DFT results

Within r2SCAN+SOC, the (110) surface of CsVSe3 [C2221] (6.5 Å film) (remark: doubtful: it includes the strain energy of another functional's geometry) is found to have a γ_surf of 0.15 J/m^2.

Within HSE, ScIn2CrO6 [No. 146] is found to have a bulk modulus of 192 GPa.

Pt2GaSi [No. 11] was studied in DFT-LDA, where its DOS within ~0.2 eV of EF equals 0.236 states/eV per atom.

LaCoN3(100) [No. 2] (12.1 Å film) was studied in HSE, where its electron affinity equals 1.85 eV.

An isolated sheet of Sn2PtS6 [No. 12] (1 layer) was studied in r2SCAN+D3(BJ), where its electron affinity equals 4.87 eV.

Within HSE, neutral antisite Ge on the Al sublattice in Y3PtAl3Ge2 [No. 189] (27-atom cell) is found to have a DOS within ~0.4 eV of EF of 0.318 states/eV per atom.

Within rev-vdW-DF2, a neutral In self-interstitial in SrIn5 [No. 216] (24-atom cell, In-rich) (remark: doubtful: it includes the strain energy of another functional's geometry) is found to have a formation energy of 0.22 eV.

An Ag-on-Pt substitution (9-fold site) in HfPt2NiSi4 [No. 6] (1 in 8) was studied in r2SCAN+SOC (remark: doubtful: it includes the strain energy of another functional's geometry), where its ΔE_sub equals 1.94 eV.

MgHg4Te5(010) [No. 160] (9.2 Å film) was studied in HISS, where its calculated lowest direct band-gap energy E_dir equals 1.814 eV.

Within HSE, neutral antisite Ta on the Mo sublattice in Ta2Mo [No. 139] (27-atom cell) is found to have a DOS within ~0.4 eV of EF of 0.821 states/eV per atom.

A neutral Pd-on-Sc antisite (site 1 of 2) in Sc3NbPd12 [P4/mmm] (32-atom cell, from the pure elements) was studied in SOGGA11 (remark: doubtful: it includes the strain energy of another functional's geometry), where its formation energy equals 3.37 eV.

Within PET-OMat-S (machine-learned potential), Pt4Pd4Zn [No. 139] is found to have an isotropic shear modulus μ (Hill approximation) of 49.40 GPa, a Young's modulus (Voigt–Reuss–Hill average) of 136.4 GPa, an elastic stiffness coefficient c11 of 302.2 GPa, an elastic stiffness coefficient c12 of 116.4 GPa, an elastic stiffness coefficient c13 of 164.2 GPa and an elastic stiffness coefficient c33 of 225.2 GPa.

Ag2TeS(100) [No. 36] (4.4 Å film) was studied in HSE12s (remark: doubtful: this k-mesh is coarse for a metal), where its electron affinity equals 3.58 eV.

Within SevenNet-l3i5+D3(BJ) (machine-learned potential), cesium nickel bromide(11-20) [No. 194] (11.1 Å film) is found to have a γ_surf of 0.24 J/m^2.

La2Au4Ag3(001) [No. 69] (7.2 Å film) was studied in HSE, where its calculated band gap equals 0.00 eV.

In experiments on Al0.6Ga0.4N (alloy, wurtzite, P63mc), the band gap is 4.72 eV (film, 295 K, optical transmission). Mg substituting for Al (site 1 of 2) in Ga2Al3N5 [I4/mmm] (1 in 15) was studied in HSE, where its calculated largest Eg near the Fermi energy equals 3.337 eV and its calculated energy of the lowest unoccupied state relative to the highest occupied state equals 0.000 eV.